{"formula": "PtSi", "sg": "P2_13", "xc": "MACE-MPA-0 (machine-learned potential)", "volume [Å³ per atom]": 14.8, "expt.": "PtSi (Pnma): volume = 14.79 Å³/atom (diffraction)"}
{"formula": "Ni5CdO8", "sg": "P1", "xc": "PBE+U", "volume [Å³ per atom]": 10.8}
{"formula": "HfZrSi2O8", "sg": "I-4m2", "case": "-1.2% uniaxial strain along [100]", "xc": "PET-MAD-S 1.6 (machine-learned potential)", "volume [Å³ per atom]": 10.8}
{"formula": "LaIrGe", "sg": "I4_1md", "case": "-0.8% uniaxial strain along [001]", "xc": "PET-OMat-S (machine-learned potential)", "volume [Å³ per atom]": 23.1}